Computed values

LaAgSnTe3 [P21/m]; r2SCAN+rVV10; cell volume per atom 31.5 Å³ per atom
SnSi2O6 [C2/c, no. 15]; r2SCAN; cell volume per atom 12.1 Å³ per atom
Na2Cu2Si4O11·2H2O [P-1, no. 2]; r2SCAN; cell volume per atom 10.8 Å³ per atom [experiment: volume = 10.85 Å³/atom (293 K, diffraction)]
Gd2OS2 [P2_1/c, no. 14]; r2SCAN; cell volume per atom 20.0 Å³ per atom [experiment: volume = 19.89 Å³/atom (293 K, diffraction)]
TaV(PO4)3 [R3c]; r2SCAN+U; cell volume per atom 13.6 Å³ per atom
NaZr2VF11 [C2/m, no. 12]; r2SCAN+U; cell volume per atom 14.5 Å³ per atom
Lu3TaO7 [C222_1, no. 20]; r2SCAN; cell volume per atom 12.8 Å³ per atom
Sr3TaO6 [P2_1/c, no. 14]; r2SCAN; cell volume per atom 15.2 Å³ per atom
chromium monogermanide [P2_13, no. 198]; r2SCAN; cell volume per atom 14.7 Å³ per atom
chromium dinitride [P6_3/mmc, no. 194]; r2SCAN; cell volume per atom 7.8 Å³ per atom
Li2ZnGeS4 [Pc, no. 7]; r2SCAN; cell volume per atom 20.1 Å³ per atom [experiment: volume = 19.84 Å³/atom (296 K, diffraction)]
CsGdCdTe3 [Cmcm, no. 63]; r2SCAN+rVV10; cell volume per atom 37.3 Å³ per atom [experiment: volume = 37.29 Å³/atom (293 K, diffraction)]
dwornikite (NiSO4·H2O); r2SCAN+U; cell volume per atom 9.6 Å³ per atom [experiment: volume = 9.50 Å³/atom (diffraction)]
Cu2NiO4 [C2/c, no. 15]; r2SCAN+U; cell volume per atom 9.7 Å³ per atom
Ti4SiN2 [Cmcm, no. 63]; r2SCAN; cell volume per atom 12.1 Å³ per atom
silicon triboride [Imma, no. 74]; r2SCAN; cell volume per atom 10.2 Å³ per atom